## Pt3Pd5Si4 in P3m1
GGA-PBE results
density of states within about 0.4 eV of the Fermi level: 0.270 states/eV per atom

## NbMo3Se8 in Pm
r²SCAN+rVV10 results
density of states within about 0.4 eV of the Fermi level: 0.319 states/eV per atom

## ordered Zr0.25Ti0.75Si2 in Pmm2
DFT-LDA results
density of states within about 0.4 eV of the Fermi level: 0.274 states/eV per atom

## YFe3 in R-3m, (0001)-plane biaxial strain: +1.6%
r²SCAN+rVV10 results
density of states within about 0.4 eV of the Fermi level: 0.737 states/eV per atom
spin polarisation near the Fermi level: -58.41 %
largest spin moment on one atom: 2.628 μB
measured: unstrained YFe3 (R-3m): ordered moment = 1.77 μB (polycrystal, for Fe, 2 K, mean over Fe sites)

## ordered Ta0.125Nb0.875C in P2/m, (001)-plane biaxial strain: -1%
GGA-PBEsol results
density of states within about 0.4 eV of the Fermi level: 0.347 states/eV per atom
energy relative to the unstrained cell: 4.480 meV/atom
mean in-plane stress, positive in tension: -6.442 GPa

## NbMnFe4 in P-6m2
r²SCAN results
density of states within about 0.4 eV of the Fermi level: 0.536 states/eV per atom
spin polarisation near the Fermi level: 4.37 %
largest spin moment on one atom: 3.546 μB

## NiO, two-dimensional structure
RPBE results
density of states within about 0.4 eV of the Fermi level: 0.906 states/eV per atom
spin polarisation near the Fermi level: -59.21 %
highest zone-centre vibration of the computed cell: 549.1 cm⁻¹
largest spin moment on one atom: 1.020 μB

## HfZr2TiN4 in P2/m
r²SCAN results
density of states within about 0.4 eV of the Fermi level: 0.356 states/eV per atom

## W2MoReS8 in Pmm2, (010)-plane biaxial strain: +1.5%
PBE+D3(BJ) results
density of states within about 0.4 eV of the Fermi level: 0.240 states/eV per atom

## Hf3Nb5N8 in Fmm2
GGA-PBE results
remark: doubtful: the average over energy may be far from the value at the Fermi level itself, and can even change the other way
density of states within about 0.4 eV of the Fermi level: 0.333 states/eV per atom

## W2TeO9 in P4/mmm, +2% biaxial strain in the (001) plane, other dimensions held
GGA-PBEsol results
density of states within about 0.4 eV of the Fermi level: 0.261 states/eV per atom
energy relative to the unstrained cell: 18.94 meV/atom
mean in-plane stress, positive in tension: 10.68 GPa

## Sr3CoIrO6 in R-3c
GGA-PBEsol results
density of states within about 0.4 eV of the Fermi level: 0.480 states/eV per atom
spin polarisation near the Fermi level: -55.30 %
largest spin moment on one atom: 2.613 μB
measured: ordered moment = 3.6 μB (for Co, 4 K, neutron powder diffraction)

## W3MnCo4P4 in Pm, +1.6% biaxial strain in the (010) plane
GGA-PBEsol results
density of states within about 0.4 eV of the Fermi level: 0.723 states/eV per atom
spin polarisation near the Fermi level: -2.67 %
largest spin moment on one atom: 2.740 μB
energy relative to the unstrained cell: 4.645 meV/atom

## Sc2Ru2GeSi in Pmn2_1, in the unit cell of Y2Ru2GeSi
GGA-PBE results
density of states within about 0.4 eV of the Fermi level: 0.743 states/eV per atom

## Al8NAs4Sb3 in P3m1
DFT-LDA results
density of states within about 0.4 eV of the Fermi level: 0.085 states/eV per atom

## TaZrN2 in P-6
GGA-PBEsol results
density of states within about 0.4 eV of the Fermi level: 0.359 states/eV per atom

## NbW3S2Se6 in P3m1, +3.6% biaxial (0001) strain at constant perpendicular cell length
vdW-DF results
density of states within about 0.4 eV of the Fermi level: 0.231 states/eV per atom

## Pb2Si4C3Ge3 in P3m1, at 0.5 GPa
GGA-PBE results
density of states within about 0.4 eV of the Fermi level: 0.218 states/eV per atom

## Sc8P3I3 in C2/m, [001] axis strained uniaxially by -1.5%
r²SCAN results
density of states within about 0.4 eV of the Fermi level: 0.690 states/eV per atom
energy relative to the unstrained cell: 1.051 meV/atom
uniaxial stress, positive in tension: -0.958 GPa

## Hf2TaNbC4 in P2/m
GGA-PBE results
density of states within about 0.4 eV of the Fermi level: 0.287 states/eV per atom

## ZrWTi2O8 in Pmmm
r²SCAN results
remark: doubtful
density of states within about 0.4 eV of the Fermi level: 0.424 states/eV per atom

## Cu3Au-type Pt3Mn, ISPIN = 1
GGA-PBEsol results
density of states within about 0.4 eV of the Fermi level: 1.868 states/eV per atom
energy relative to the ferromagnetic start: 1297 meV per Mn atom

## Nb3TiO8 in C2/m, (001)-plane biaxial strain: -3%
GGA-PBE results
density of states within about 0.4 eV of the Fermi level: 0.477 states/eV per atom
spin polarisation near the Fermi level: 2.58 %
energy relative to the unstrained cell: 16.55 meV/atom
mean in-plane stress, positive in tension: -7.420 GPa

## Te in C2/m, at 2 GPa
PBEsol+SOC results
density of states within about 0.4 eV of the Fermi level: 0.545 states/eV per atom